DFT results

Formula  Space group  Case  experimental value  Theory  Remark  Result
PdLi3  Fm-3m  -  a = 6.187 Å  r2SCAN  -  a 6.142 Å
wurtzite GaN with Ti on 12.5% of the cation sites and compensating vacancies on 4.17% of the cation sites  -  stress-free, one quasi-random Ga40Ti6N48 cell  -  LDA  not checked against measurements  lattice constant a 3.171 Å; unit-cell parameter c 5.131 Å
yttrium-doped wurtzite GaN (16.7% of cation sites)  -  (0001) film, ε_xx = ε_yy = -2%, single SQS cell (Ga40Y8N48)  -  LDA  not checked against measurements  lattice constant a 3.192 Å; unit-cell parameter c 5.290 Å
wurtzite AlN with Zn on 16.7% of the cation sites and Ti on 16.7% of the cation sites  -  (0001) film at 0% biaxial strain, one quasi-random Al32Zn8Ti8N48 cell  -  LDA  not checked against measurements  lattice constant a 3.142 Å; unit-cell parameter c 4.985 Å
cation-deficient wurtzite Zn0.67Mg0.33O with 4.17% of cation sites vacant to compensate La on 8.33% of cation sites  -  fully relaxed Zn26Mg16La4O48 supercell, one special quasi-random structure  -  LDA  not checked against measurements  lattice constant a 3.240 Å; unit-cell parameter c 5.166 Å
zinc blende AlN with Er on 16.7% of the cation sites  -  stress-free, one quasi-random Al40Er8N48 cell  -  r2SCAN  not checked against measurements  lattice constant a 4.507 Å
Pca2₁ HfO2 with 6.25% Co on cation sites, compensated by vacancies on 3.12% of O sites  -  fully relaxed Hf30Co2O62 supercell, one special quasi-random structure  -  r2SCAN  not checked against measurements  lattice constant a 5.231 Å; b 5.025 Å; unit-cell parameter c 5.080 Å
anatase-type TiO2 doped with 1 Ti-site Sb and 1 O-site N per 8 formula units  -  lowest-energy configuration found, zero stress, space group Cm, ideal anatase axes with a ≤ b  -  PBEsol  not checked against measurements  a 3.788 Å; lattice constant b 3.801 Å; c-axis length 9.701 Å; volume per formula unit 34.92 Å³
GaN  P63mc  B4 phase, under constant hydrostatic compression at 8 GPa  -  r2SCAN  -  a 3.147 Å; c-axis length 5.127 Å
Cu4CsSe3  P4/mmm  -  a = 4.09, c = 10.07 Å  r2SCAN  -  a 4.073 Å; c-axis length 10.180 Å
Zr5Sn3C  P63/mcm  -  a = 8.427, c = 5.8 Å (diffraction)  r2SCAN  -  a 8.482 Å; c-axis length 5.850 Å
Al0.67Sc0.33N in the sodium chloride structure with Be occupying 6.25% of the cation positions and 2.08% of the N positions left vacant to balance the charge  -  fully relaxed Al29Sc16Be3N47 supercell, one special quasi-random structure  -  PBEsol  not checked against measurements  lattice constant a 4.211 Å
rocksalt-structured AlN with substitutional Ge (18.8% of cation sites) and charge-compensating cation vacancies (6.25% of cation sites)  -  fully relaxed Al36Ge9N48 supercell, one special quasi-random structure  -  PBEsol  not checked against measurements  lattice constant a 4.074 Å
rock salt AlN with Mg on 12.5% of the cation sites and Ti on 12.5% of the cation sites  -  stress-free, one quasi-random Al36Mg6Ti6N48 cell  -  PBEsol  not checked against measurements  lattice constant a 4.104 Å
Zn3La2Ge6  Cmcm  axis convention c < a < b  a = 5.969, b = 24.987, c = 5.958 Å (293 K, diffraction, on the paper's own axes)  r2SCAN  -  a 6.002 Å; lattice constant b 24.942 Å; c-axis length 5.995 Å
zinc blende Al0.67Sc0.33N with Zn on 4.17% of the cation sites and Ti on 4.17% of the cation sites  -  stress-free, one quasi-random Al28Sc16Ti2Zn2N48 cell  -  r2SCAN+rVV10  not checked against measurements  lattice constant a 4.548 Å
polar Pca2₁ ZrO2 with cation-site fractions of 9.38% Y and 9.38% V  -  fully relaxed Zr26Y3V3O64 supercell, one special quasi-random structure  -  LDA  not checked against measurements  lattice constant a 5.244 Å; b 5.007 Å; unit-cell parameter c 5.053 Å
wurtzite GaN co-doped with Sr (16.7% of cation sites) and Ge (16.7% of cation sites)  -  fully relaxed Ga32Sr8Ge8N48 supercell, one special quasi-random structure  -  r2SCAN+rVV10  not checked against measurements  lattice constant a 3.297 Å; unit-cell parameter c 5.337 Å
wurtzite GaN with Sc on 50% of the cation sites  -  (0001) film at +1% biaxial strain, one quasi-random Ga24Sc24N48 cell  -  PBEsol  not checked against measurements  lattice constant a 3.414 Å; unit-cell parameter c 4.994 Å
AlN with 33.3% cation-site Gd doping in the layered-hexagonal (h-BN-type) phase, layers held planar  -  +1% biaxial strain relative to the wurtzite phase's (0001) plane, one Al32Gd16N48 SQS cell  -  r2SCAN+rVV10  not checked against measurements  lattice constant a 3.383 Å; unit-cell parameter c 4.981 Å
16-formula-unit anatase TiO2 cell containing 1 substitutional Ga_Ti and 1 interstitial H_i  -  stress-free P1 structure, lowest-energy arrangement identified, parent anatase axes, a ≤ b  -  LDA  not checked against measurements  a 3.739 Å; lattice constant b 3.745 Å; c-axis length 9.493 Å; volume per formula unit 33.23 Å³; largest cell-angle deviation Δθ_max from 90° 0.1 deg
layered Y-doped Pca2₁ ZrO2, Y on 6.25% of cation sites filling adjacent cation planes ⊥ b in turn, with compensating vacancies on 1.56% of O sites  -  supercell of Zr30Y2O63, σ_ij = 0 for all components  -  r2SCAN  -  lattice constant a 5.298 Å; b 5.088 Å; unit-cell parameter c 5.123 Å
Mg/Ta co-doped rocksalt AlN with 8.33% Mg and 4.17% Ta on the cation sites  -  fully relaxed Al42Mg4Ta2N48 supercell, one special quasi-random structure  -  PBEsol  not checked against measurements  lattice constant a 4.092 Å
wurtzite AlN co-doped with Mg (16.7% of cation sites) and V (8.33% of cation sites)  -  fully relaxed Al36Mg8V4N48 supercell, one special quasi-random structure  -  LDA  not checked against measurements  lattice constant a 3.137 Å; unit-cell parameter c 4.969 Å